Ag2AuPdSn6 (P2), +1.6% uniaxial strain along [100] by DFT-r2SCAN -> volume 23.5 Å³/atom
MoNbS8W2 (P3m1) by optB86b-vdW -> formation energy from the elements -1.04 eV per atom
Ru2Si4Zr3 (C2/m) by PET-OMat-S (machine-learned potential) -> volume 16.6 Å³/atom
MgS4Sn3 (Pm-3m) by DFT-PBEsol -> density of states within about 0.2 eV of the Fermi energy 0.084 states/eV per atom, GH 32.71 GPa, Hill-averaged Young's modulus 83.70 GPa, C11 152.2 GPa, C12 18.69 GPa, C44 19.40 GPa
Cd3Al2O6 (R3m) by DFT-r2SCAN -> B0 146 GPa
Xe (P63/mmc) by PBEsol+D3(BJ) -> effective mass of electrons 0.36 m0
FeLu3O6 (Cmc21) by DFT-r2SCAN -> volume 12.6 Å³/atom
C4H5NO4Se (P-1), +2.4% uniaxial strain along [010] by r2SCAN+D3(BJ) -> calculated bandgap energy 3.56 eV
AgCu3Te4Ti (I222), -1.6% biaxial strain in the (001) plane by DFT-r2SCAN -> volume 24.6 Å³/atom
Co2NiRu (Cm) by PET-OMat-S (machine-learned potential) -> formation energy from the elements 0.13 eV per atom
cubic SiV3, +1.5% uniaxial strain along [111], other dimensions held by optB86b-vdW -> density of states within about 0.2 eV of the Fermi energy 1.550 states/eV per atom
HfO4Zr (P21/c) by DFT-r2SCAN -> volume 12.6 Å³/atom
Nb5C4N (R-3m), at 2.5 GPa by DFT-PBEsol -> density of states within about 0.2 eV of the Fermi energy 0.375 states/eV per atom
BiCu4SbSn2 (F222) by DFT-HSE06 (remark: doubtful: it includes the strain energy of another functional's geometry) -> formation energy from the elements 0.23 eV per atom
Al4Ga2LaZn (P4/mmm) by DFT-PBEsol -> ρ_calc 4.947 g/cm³, average nearest-neighbor distance 2.638 Å, lattice parameter a 4.403 Å, cell parameter along the c axis 7.822 Å, mean Zn-site bond distance (CN = 8) 2.581 Å
CrCuS3Sr (P21/m), spins up-down-up-down by DFT-PBEsol -> average nearest-neighbor distance 2.419 Å
Mg2CuGaSe4 (Ama2) by DFT-r2SCAN (remark: doubtful) -> direction-averaged hole mass mh (harmonic mean) 0.602 m0
BrCrSe (C2/m), spins 120° spiral by HSE12 -> magnetic moment per atom 0.00 μB per atom
GeInSb (Cm) by DFT-HSE06 -> volume 24.6 Å³/atom
C6H5IN2 (P-1) by PET-MAD-S 1.6+D3(BJ) (machine-learned potential) -> volume 12.9 Å³/atom
Bi2O2Se3Sr2 (C2/m), -3% biaxial strain in the (001) plane by DFT-r2SCAN -> effective mass of electrons 0.43 m0
alpha-AgS2Sb (C2/c), started as C2 by DFT (LDA) -> volume 21.5 Å³/atom; vs measured: volume = 23.17 Å³/atom (diffraction)
Al3Ga2N5 (I-4m2) by SevenNet-l3i5 (machine-learned potential) -> volume 11.1 Å³/atom
Sr3Sc2O6 (I4/mmm) by DFT-PBEsol (remark: without LO-TO splitting) -> maximum zone-center phonon frequency (no LO-TO splitting) 675 cm⁻¹